Simulation summary

Crystal  Symmetry  Functional  Remark  Highest optical phonon frequency at Γ [1/cm]  experimental value
zinc-blende InSb  F-43m  r²SCANh  without LO-TO splitting  178  highest zone-centre phonon = 180 cm⁻¹ (zinc blende, Raman spectroscopy)
rocksalt AgBr  Fm3̄m  optB86b-vdW  without LO-TO splitting  87  highest zone-centre phonon = 85 cm⁻¹ (25 K, far-infrared reflection)
KLuW₂O₈  C2/c  PBEsol, harmonic, on the crystal relaxed again in that  without LO-TO splitting  921  -
WOCl₄  I4  SCAN  without LO-TO splitting  864  -
cubic GaSb  -  vdW-DF-cx  without LO-TO splitting  218  highest zone-centre phonon = 225.6 cm⁻¹ (zinc blende, Raman scattering)
monoclinic CuO  C2/c  r²SCANh  it relaxed far from the starting structure; without LO-TO splitting  678  highest zone-centre phonon = 633.5 cm⁻¹ (monoclinic tenorite, powder, in situ Raman)
tetragonal Na₃SbS₄  P4̄2₁c  PBEsol, harmonic, on the crystal relaxed again in that  without LO-TO splitting  380  -
orthorhombic Al₂W₃O₁₂  -  r²SCAN+rVV10  without LO-TO splitting  1062  -